TiZn3 (space group Fm-3m) was studied in GGA-PBEsol, where its electronic density of states near the Fermi level (within about 0.2 eV) equals 0.468 states/eV per atom, its average vF equals 3.576 10⁵ m/s, its direction-averaged Drude plasma frequency equals 3.754 eV and its direction-averaged resistivity scaling figure of merit (ρ0λ) equals 15.21 10⁻¹⁶ Ω m². Within AM05, ZnSe (zinc selenide) (-1.5% biaxial strain in the (001) plane) is found to have a cell volume per atom of 22.9 A^3/atom. Experiment gives unstrained ZnSe (F-43m) a volume of 22.55 Å³/atom (diffraction). ZrTi2TaN4 (space group P4mm) was studied in GGA-PBEsol, where its formation energy equals -1.68 eV atom⁻¹. Within SCAN, B1 lead selenide (at 4 GPa) is found to have a cell volume per atom of 27.3 A^3/atom. In experiments on PbSe (Fm-3m) at ambient pressure, the volume is 28.45 Å³/atom (120 K, diffraction).